Within DFT (PBEsol), AlP (R-3m) is found to have a G<sub>VRH</sub> of 41.25 GPa, an aggregate Young's modulus Y (VRH) of 105.0 GPa, an elastic constant C<sub>11</sub> of 138.1 GPa, an elastic constant C<sub>12</sub> of 47.91 GPa and an elastic constant C<sub>13</sub> of 36.57 GPa. As measured, Mg0.25Zn0.75O (alloy, wurtzite, P63mc) has a band gap of 3.8 eV (film, 300 K, optical absorption). ordered Mg<sub>0.25</sub>Zn<sub>0.75</sub>O (P3m1, No. 156) ((0001)-plane biaxial strain: -0.5%) was studied in HSE06@PBE, where its theoretical band gap E<sub>g</sub> equals 2.88 eV. As measured, RbO (orthorhombic, Immm) has a density of 3.8 g/cm³ (298 K). Within r2SCAN meta-GGA, RbO (P-62m) is found to have a unit-cell parameter a of 7.380 Å, a lattice parameter c of 5.350 Å, a crystal density of 4.006 g/cm^3, a mean NN distance of 2.156 Å and a shortest distance between rubidium and a neighbouring atom of 2.740 Å. Within DFT (PBE), cubic BaSnO3 (Pm-3m) is found to have a heat of formation of -2.13 eV per atom. Within DFT (PBE), Mg2GeO4 (P-3m1) (-1% biaxial strain in the (0001) plane) is found to have an out-of-plane strain normal to (0001) of 0.358 %. Cu<sub>3</sub>Al (P-3m1, No. 164) (pressure: 2 GPa) was studied in DFT-LDA, where its unit-cell parameter a equals 2.588 Å, its lattice parameter c equals 8.018 Å, its crystal density equals 7.770 g/cm^3, its mean NN distance equals 2.489 Å and its average Al-site bond length (12 nearest neighbors) equals 2.555 Å. Within SevenNet-l3i5 (machine-learned potential), Al<sub>2</sub>GaAs<sub>3</sub> (I-4m2, No. 119) ((110)-plane biaxial strain: +3%) is found to have a lowest zone-center optical phonon frequency (negative if imaginary) of 83.98 cm⁻¹. Within DFT (PBE), Pb2HfTiO6 (P4mm) (+2% biaxial strain in the (001) plane, other dimensions held) (remark: doubtful) is found to have an electron band mass of 1.14 m_0. Measurements on unstrained CuSe (P63/mmc) find a volume of 19.31 Å³/atom (diffraction). Within DFT (PBEsol), hexagonal CuSe (+1% [0001] uniaxial strain) is found to have a mean atomic volume of 19.7 Å^3/atom. Within SevenNet-0 (machine-learned potential), PbGe<sub>2</sub>Si<sub>5</sub> (R3m, No. 160) is found to have a G<sub>VRH</sub> of 9.56 GPa, an aggregate Young's modulus Y (VRH) of 27.12 GPa, an elastic constant C<sub>11</sub> of 88.51 GPa, an elastic constant C<sub>12</sub> of 40.45 GPa, an elastic constant C<sub>13</sub> of 41.22 GPa and an elastic constant C<sub>33</sub> of 80.76 GPa. Within PET-OMat-S (machine-learned potential), Co4N (Pm-3m) (remark: without LO-TO splitting) is found to have a highest-frequency Γ mode without LO–TO splitting of 626 cm⁻¹. Sr<sub>2</sub>PbZrO<sub>6</sub> (Fm-3m, No. 225) (pressure: 5 GPa) was studied in DFT (PBEsol) (remark: doubtful), where its hole eff. mass (directional harmonic avg.) equals 1.214 m_0. stannite Cu2CdSnSe4 (I-42m) (+1% biaxial strain in the (001) plane) was studied in DFT (PBE) (remark: doubtful), where its out-of-plane strain normal to (001) equals -1.247 %. In the lab, unstrained PbSnO3 (Fd-3m) shows a band gap of 2.8 eV (powder, UV-vis diffuse reflectance). PbSnO<sub>3</sub> (I4/m, No. 87) ((001)-plane biaxial strain: -3%) was studied in HSE06@PBE, where its theoretical band gap E<sub>g</sub> equals 2.58 eV. Within MACE-MPA-0 (machine-learned potential), HfNbN2 (P-6m2) is found to have a G<sub>VRH</sub> of 149.3 GPa, an aggregate Young's modulus Y (VRH) of 384.4 GPa, an elastic constant C<sub>11</sub> of 531.1 GPa, an elastic constant C<sub>12</sub> of 177.3 GPa, an elastic constant C<sub>13</sub> of 153.3 GPa and an elastic constant C<sub>33</sub> of 689.8 GPa. MoAsI (Pnma) (+0.5% biaxial strain in the (001) plane) was studied in PBE+D3(BJ), where its DOS within ~0.4 eV of E<sub>F</sub> equals 0.595 states/eV per atom, its elastic strain energy equals 0.540 meV per atom and its avg. in-plane stress (+ = tension) equals 0.755 GPa. Experimentally, SrTiO3 (Pm-3m) at ambient pressure has a volume of 11.91 Å³/atom (diffraction). cubic SrTiO<sub>3</sub> (pressure: 4.5 GPa) was studied in DFT (PBEsol), where its mean atomic volume equals 11.5 Å^3/atom. Within PET-OMAD-S+D3(BJ) (machine-learned potential), Cu2In2S3Se (C2) is found to have a mean atomic volume of 20.9 Å^3/atom. Within HSE06 hybrid DFT, CuAlSb<sub>4</sub>O<sub>12</sub> (P2/m, No. 10) is found to have a magnetic moment per atom of 0.00 μ_B/atom. Within DFT (PBE), Fe<sub>2</sub>CoNi (Cm, No. 8) (pressure: 2.5 GPa) is found to have a theoretical band gap E<sub>g</sub> of 0.00 eV. Within PBE+U, In<sub>3</sub>Li<sub>5</sub>O<sub>4</sub> (C2/m, No. 12) is found to have a DOS within ~0.4 eV of E<sub>F</sub> of 0.159 states/eV per atom. Within PET-MAD-S 1.6+D3(BJ) (machine-learned potential), YSc2InN4 (Cmme) is found to have a G<sub>VRH</sub> of 129.6 GPa, an aggregate Young's modulus Y (VRH) of 315.1 GPa, a highest Γ-point phonon frequency of the simulation cell of 676.0 cm⁻¹ and an energy per atom referenced to the I4/mmm atomic arrangement of -15.88 meV per atom. Na<sub>3</sub>BiO<sub>4</sub> (Cmmm, No. 65) ((001)-plane biaxial strain: -2.4%) was studied in DFT (PBEsol), where its elastic strain energy equals 7.248 meV per atom and its avg. in-plane stress (+ = tension) equals -3.555 GPa. ordered Hf<sub>0.5</sub>Zr<sub>0.5</sub>O<sub>2</sub> (Cmmm, No. 65) (+2% [001] uniaxial strain) was studied in DFT (PBE), where its lowest zone-center optical phonon frequency (negative if imaginary) equals 100.3 cm⁻¹, its relative permittivity ε<sub>r</sub> (electronic contribution, averaged over directions) equals 4.905 and its mean long-wavelength refractive index equals 2.215.